Simulation summary

* F4 K1 Mn1 (space group P2$_1$/c, #14), (010)-oriented surface, 11.5 Å thick film: DFT (PBEsol) calculated band gap 1.2 eV
* NbW8, (100) film, about 10 Å thick, with Ta for the outermost W: DFT (PBEsol) calculated band gap 0.0 eV
* Au1 Ba1 O2 (space group P6$_3$/mmc, #194), (11$\bar{2}$0)-oriented surface, 6.3 Å thick film: r2SCAN+D3(BJ) (remark: doubtful: a missing or small moment may come from starting with too little spin, or none) calculated band gap 0.0 eV
* Au3In3Sn2, (110) film, about 10 Å thick ({110} on the underlying tetragonal axes): hybrid DFT (HSE06) calculated band gap 0.0 eV
* Cs1 O4 Rb2 Tc1 (space group I$\bar{4}$2m, #121): TPSSh calculated band gap 1.6 eV
* CmPd$_3$, (111) surface slab, thickness ca. 7 Å, Cm → Hf substitution at the outermost Cm positions: DFT (LDA) calculated band gap 0.0 eV
* Cu2 Se4 Sn1 Tl2 (space group Fmm2, #42), (110)-oriented surface, 8.0 Å thick film: DFT (LDA) calculated band gap 0.8 eV
* Mo3 S4 Se4 Ta1 (space group Pm, #6), 2D sheet, 2-layer stack: HSE06+D3(BJ) calculated band gap 0.0 eV
* Cr3 Fe5 Mn3 Si5 (space group R3m, #160): DFT (PBEsol) (remark: doubtful) calculated band gap 0.0 eV
* Pt1 Ta1 (space group P4/mmm, #123), (101)-oriented surface, 13.8 Å thick film: hybrid DFT (HSE06) calculated band gap 0.0 eV; vs measured: bulk Pt1 Ta1 (phase not stated): band gap 0 eV (a metal, no gap)
* In1 Ir4 Sc5 (space group P4/mmm, #123), (101)-oriented surface, 9.2 Å thick film: HSE12 calculated band gap 0.0 eV
* Bi1 Mn1 Pd6 (space group P4/mmm, #123): TASK calculated band gap 0.0 eV
* Ba6As4BiSb (space group P31m): revTPSS calculated band gap 0.2 eV
* Ga1 Ni6 Zn8 (space group R$\bar{3}$, #148): PBEsol+DMFT calculated band gap 0.0 eV
* Mo2 Pt5 Rh2 (space group C2/m, #12), (100)-oriented surface, 4.1 Å thick film: hybrid DFT (HSE06) calculated band gap 0.0 eV
* AgGaSeSO8 (space group Cm): DD-RSH-CAM calculated band gap 6.1 eV
* Bi2 Co1 Hf4 (space group I4/mcm, #140), (101)-oriented surface, 11.5 Å thick film: r2SCAN+rVV10 calculated band gap 0.0 eV
* Fe2Ga3 (space group P-3m1), (0001) surface, 9.8 Å film: DFT (PBEsol) calculated band gap 0.0 eV
* HfTi2C2 (space group R-3m): hybrid DFT (HSE06) calculated band gap 0.0 eV
* Cd1 Po1 (space group F$\bar{4}$3m, #216), (110)-oriented surface, 9.5 Å thick film: N12-SX calculated band gap 1.4 eV
* ordered HgSe$_{0.2}$Te$_{0.8}$ (space group I$\bar{4}$, #82), (100)-oriented surface, 5.1 Å thick film: DFT (PBEsol) calculated band gap 1.5 eV
* Mo1 Ta9 (space group C2/m, #12): hybrid DFT (HSE06) calculated band gap 0.0 eV
* H1 K1 Sn1 (space group P2$_1$/m, #11), (010)-oriented surface, 11.4 Å thick film: sX-LDA calculated band gap 0.4 eV
* Co4 Pd1 (space group R$\bar{3}$m, #166), (11$\bar{2}$0)-oriented surface, 8.9 Å thick film: HSEsol calculated band gap 0.0 eV
* theta-Al2O3 (space group C2/m), (100) surface, 11.5 Å film: DFT (LDA) calculated band gap 4.4 eV; vs measured: bulk Al2O3 (θ, C2/m): band gap 7.4 eV
* Cl1 Er1 O3 Se1 (space group Pnma, #62), (010)-oriented surface, 6.9 Å thick film: hybrid DFT (HSE06) (remark: doubtful) calculated band gap 5.4 eV
* Ta1 Te3 (space group P2$_1$/m, #11): HSE06+D3(BJ) calculated band gap 0.0 eV
* Al1 Ni1 Rh1 Y2, (100) surface slab, ~8 Å thick, indexed on the ordered crystal's axes, outermost Al replaced by In: hybrid DFT (HSE06) calculated band gap 0.0 eV
* Au1 Cd1 Sn1 (space group F$\bar{4}$3m, #216): DFT (PBEsol) calculated band gap 0.0 eV
* tetragonal TlS (space group I4/mcm, #140): GLLB-SC calculated band gap 1.3 eV; vs measured: band gap 1.1 eV (single crystal)
* Cr1 Ga3 Ti4 (space group I4/mmm, #139), (100)-oriented surface, 4.3 Å thick film: DFT (r2SCAN) calculated band gap 0.0 eV
* B1 Cr2 (space group Fddd, #70): hybrid DFT (HSE06) calculated band gap 0.0 eV; vs measured: band gap 0 eV (a metal, no gap)